{"compound": "monoclinic Ba₂C₃ (barium carbide)", "space_group": "C2/m", "method": "the learned potential PET-MAD, at its own relaxed structure and not DFT's", "V_0 (MLIP-relaxed structure) [Å³/atom]": 20.38, "formation energy from a machine learning potential at its own optimized geometries [eV/atom]": -0.164, "formation energy with respect to competing phases, with relaxations and energies from the same ML interatomic potential [meV atom⁻¹]": 6}
{"compound": "rhombohedral BiScSe₃ (bismuth scandium selenide)", "space_group": "R3m", "method": "r²SCAN+rVV10", "magnetic moment per atom [Bohr magnetons per atom]": 0.00}
{"compound": "orthorhombic Ag₂PtZrO₅ (silver platinum zirconium oxide)", "space_group": "Pmn2₁", "method": "r2SCAN", "mean atomic volume [Å³/atom]": 13.4}
{"compound": "AsF", "space_group": "Cmce", "method": "r²SCAN+rVV10", "ρ [g/cm3]": 4.47, "ΔE vs. competing phases [meV atom⁻¹]": 228, "cohesive energy E_c [eV/atom]": 3.28}
{"compound": "rhombohedral Sn₂ZnAu₂Cu₂Ni₂Ba", "space_group": "R3̄m", "method": "r2SCAN", "magnetic moment per atom [Bohr magnetons per atom]": 0.00}
{"compound": "orthorhombic TiLaO₃", "method": "HSE06", "mean atomic volume [Å³/atom]": 12.5, "lab value": "volume = 12.52 Å³/atom (diffraction)"}
{"compound": "monoclinic Y₂Sc₂ZrP₃ (yttrium scandium zirconium phosphide)", "space_group": "P2₁/m", "method": "r²SCAN+rVV10", "magnetic moment per atom [Bohr magnetons per atom]": 0.00}
{"compound": "hexagonal Ni₂VGe (nickel vanadium germanide)", "space_group": "P6₃/mmc", "method": "r2SCAN", "mean atomic volume [Å³/atom]": 12.5}